r²SCAN+rVV10 gives CdInSbTe (R3m, no. 160) a calculated E_g (direct) of 0.52 eV.
HSE06 gives Be2SnGeP4 (I-4) a calculated E_g (direct) of 1.83 eV and a calculated band gap including spin-orbit coupling of 1.58 eV.
HSE06 predicts that tetragonal Bi4Ti3O12 has a calculated E_g (direct) of 3.78 eV.
HSE06 predicts that MgZnSi2P4 (I-4) has a calculated E_g (direct) of 2.02 eV.
HSE06 gives Ag2CdSnSeS3 (Pc) a calculated E_g (direct) of 1.41 eV and a calculated band gap including spin-orbit coupling of 1.39 eV.
HSE06 gives Ag2HgSe2 (C2/m, no. 12) a calculated E_g (direct) of 1.76 eV and a calculated band gap including spin-orbit coupling of 1.15 eV.
HSE06 gives CdZn4Se5 (I-4m2, no. 119) a calculated E_g (direct) of 2.17 eV. As measured, Cd0.2Zn0.8Se (alloy, zincblende, F-43m) has a band gap of 2.37 eV (film, 300 K, spectroscopic ellipsometry).
HSE06 predicts that Sr4Nb2O9 (P63/m, no. 176) has a calculated E_g (direct) of 5.52 eV.
HSE06 predicts that Bi2AsS2 (P-1, no. 2) has a calculated E_g (direct) of 1.26 eV and a calculated band gap including spin-orbit coupling of 0.47 eV.
HSE06 gives HgZn3Te4 (Pmn21) a calculated E_g (direct) of 1.65 eV and a calculated band gap including spin-orbit coupling of 1.35 eV.
HSE06 predicts that LaAgCdAs2 (P3m1, no. 156) has a calculated E_g (direct) of 1.04 eV and a calculated band gap including spin-orbit coupling of 0.94 eV.
HSE06 predicts that InAlTe3 (Cc, no. 9) has a calculated E_g (direct) of 1.84 eV.
HSE06 gives Ca2H3Br (P-3m1, no. 164) a calculated E_g (direct) of 2.85 eV.
HSE06 gives AlGeO3 (P-31m, no. 162) a calculated E_g (direct) of 4.99 eV.
HSE06+D3 gives Ga4SnSb2Te (P-42m, no. 111) a calculated E_g (direct) of 0.69 eV, a calculated band gap including spin-orbit coupling of 0.22 eV, a calculated density of 5.66 g/cm³ and an energy above the lowest-energy combination of other phases of 36 meV per atom.
HSE06 gives InAl2N3 (P63mc, no. 186) a calculated E_g (direct) of 2.48 eV.
HSE06 gives K3Mg2F7 (I4/mmm, no. 139) a calculated E_g (direct) of 9.20 eV.
HSE06 predicts that BaGe7P12 (R-3, no. 148) has a calculated E_g (direct) of 1.74 eV.
HSE06 gives Pb15WS48 (P1, no. 1) a calculated E_g (direct) of 1.12 eV.
HSE06 predicts that PbGe3Se4 (Pm, no. 6) has a calculated E_g (direct) of 1.41 eV.
HSE06 gives BiGaTeO6 (P312, no. 149) a calculated E_g (direct) of 3.80 eV. Experimentally, it has a band gap of 3.49 eV (298 K, UV-vis diffuse reflectance).
HSE06 gives Ba2Ca2P3 (C2/m, no. 12) a calculated E_g (direct) of 1.35 eV.
HSE06 gives monoclinic K2SnBr6 a calculated E_g (direct) of 2.82 eV.
HSE06 gives AlSiCN (Pmc21, no. 26) a calculated E_g (direct) of 4.36 eV, a calculated density of 3.25 g/cm³ and an energy above the lowest-energy combination of other phases of 32 meV per atom.
HSE06 gives Nd6OsO12 (R-3, no. 148) (remark: 4f levels left out) a calculated E_g (direct) of 1.44 eV.
HSE06 predicts that InB3O6 (C2) has a calculated E_g (direct) of 5.59 eV and a calculated band gap including spin-orbit coupling of 5.28 eV.
HSE06 predicts that Pb3GeTe4 (P4/mmm, no. 123) has a calculated E_g (direct) of 0.92 eV.
r²SCAN+rVV10 gives KLi2PS4 (I-42m) a calculated E_g (direct) of 2.72 eV.
HSE06 predicts that InGa3Sb4 (P-43m) has a calculated E_g (direct) of 0.53 eV. Measurements on Ga0.75In0.25Sb (alloy, F-43m) find a band gap of 0.5 eV (polycrystal, 300 K, electrical and optical).
HSE06 predicts that MgZnGe2P4 (I-4, no. 82) has a calculated E_g (direct) of 2.09 eV, a calculated band gap including spin-orbit coupling of 2.02 eV, a calculated density of 3.53 g/cm³ and an energy above the lowest-energy combination of other phases of 13 meV per atom.
HSE06 gives Sr6SnO8 (Fm-3m, no. 225) a calculated E_g (direct) of 4.07 eV, a calculated band gap including spin-orbit coupling of 3.98 eV, a calculated density of 4.95 g/cm³ and an energy above the lowest-energy combination of other phases of 16 meV per atom.
HSE06 predicts that CdZn4S5 (I-4, no. 82) has a calculated E_g (direct) of 3.09 eV and a calculated band gap including spin-orbit coupling of 3.06 eV. When CdZn4S5 (alloy, F-43m) is measured, the band gap is 3.25 eV (film, 190 nm, optical absorption).